Computed values

With LAK, we obtain for SrFe2As2 (I4/mmm) (remark: doubtful) a calculated VBM–CBM gap of 0.0 eV.
Calculations on HfV2C3 (C2/m) (on the lattice of HfTa2C3) with DFT (LDA) yield a calculated VBM–CBM gap of 0.0 eV.
With B3LYP, we obtain for GeSi3 (P-4m2) (+3% biaxial strain in the (100) plane) a calculated VBM–CBM gap of 1.5 eV.
With WC, we obtain for Cu2 Ge1 Pb1 S4 (I-4) (+1.2% biaxial strain in the (001) plane) a calculated VBM–CBM gap of 0.5 eV. When unstrained Cu2 Ge1 Pb1 S4 (trigonal) is measured, the band gap is 1.55 eV.
Calculations on Co2VSi (Fm-3m) (on the lattice of Co2FeSi) with RPBE yield a calculated VBM–CBM gap of 0.0 eV.
With GW (G₀W₀@PBE), we obtain for Hg1 Mg1 S2 (P3m1) a calculated VBM–CBM gap of 1.4 eV.
With DFT (PBE), we obtain for Au1 Co1 In2 (Cmmm) a calculated VBM–CBM gap of 0.0 eV.
Calculations on Ge9 Si6 Sn1 (P3m1) (+1% uniaxial strain along [0001]) with hybrid DFT (HSE06) yield a calculated VBM–CBM gap of 0.3 eV.
With HSE06@PBE, we obtain for Al1 In1 P2 (P-4m2) (-1% biaxial strain in the (001) plane) a calculated VBM–CBM gap of 2.2 eV. Measurements on Al0.5In0.5P (alloy, F-43m) find a smallest direct gap of 2.69 eV (film, 5 K).
Calculations on As3 In4 Sb1 (P3m1) (-0.8% biaxial strain in the (0001) plane) with PBEsol0 yield a calculated VBM–CBM gap of 0.7 eV.
Calculations on TaAs (P63mc) with SCAN yield a calculated VBM–CBM gap of 0.0 eV.
With hybrid DFT (HSE06), we obtain for Ge1 Si1 (Pm) a calculated VBM–CBM gap of 0.9 eV. In experiments on Si0.5Ge0.5 (alloy, amorphous), the optical gap is 1.45 eV (film, hydrogenated a-Si,Ge:H, about 50 at.% Ge, glow discharge, Tauc plot).
Calculations on Ti3Mo3Al4 (Amm2) (+1.12% shear strain between [001] and [100]) with DFT (LDA) yield a calculated VBM–CBM gap of 0.0 eV.
Calculations on Mo2S3Se (P3m1) (+3.6% uniaxial strain along [11-20], other dimensions held) with GLLB-SC yield a calculated VBM–CBM gap of 0.7 eV. In the lab, Mo2S3Se (alloy, P63/mmc) shows an optical gap of 1.79 eV (1 layer, photoluminescence).
Calculations on HfZr3O8 (Amm2) (-1.5% biaxial strain in the (001) plane) with GLLB-SC yield a calculated VBM–CBM gap of 7.4 eV.
With PBE+D3(BJ), we obtain for Mo2 S1 Se3 (P3m1) (+1.5% biaxial strain in the (0001) plane, other dimensions held) a calculated VBM–CBM gap of 0.6 eV.
With DFT (r2SCAN), we obtain for Mo1 S8 Sn3 (R-3m) (+1.2% biaxial strain in the (0001) plane) a calculated VBM–CBM gap of 0.0 eV.
With DFT (r2SCAN), we obtain for In1 Te2 (P-3m1) (-2% biaxial strain in the (001) plane) a calculated VBM–CBM gap of 0.0 eV.
Calculations on Mo1 S1 Se1 (P63mc) (+1.6% uniaxial strain along [1-100]) with PBE+D3(BJ) (remark: doubtful: the k-points may have missed a band edge, or a crossing of bands) yield a calculated VBM–CBM gap of 0.7 eV. When Mo1 S1 Se1 (Janus 1H monolayer, P3m1) is measured, the optical gap is 1.75 eV (monolayer, 77 K, photoluminescence).
With DFT (PBEsol), we obtain for beta-NaS (P63/mmc) (+1% biaxial strain in the (0001) plane, other dimensions held) a calculated VBM–CBM gap of 1.3 eV.
With hybrid DFT (HSE06), we obtain for C1 Ge1 Si2 (P-6m2) (at 1 GPa) a calculated VBM–CBM gap of 0.0 eV.
With hybrid DFT (HSE06), we obtain for α-CaF2 a calculated VBM–CBM gap of 9.2 eV. Experimentally, it has a band gap of 12.1 eV.
With DFT (PBE), we obtain for Al4 As2 In1 P3 (R3m) (+0.8% biaxial strain in the (0001) plane) a calculated VBM–CBM gap of 1.4 eV.
Calculations on MgHfSb2 (R-3m) with DFT (LDA) yield a calculated VBM–CBM gap of 0.0 eV.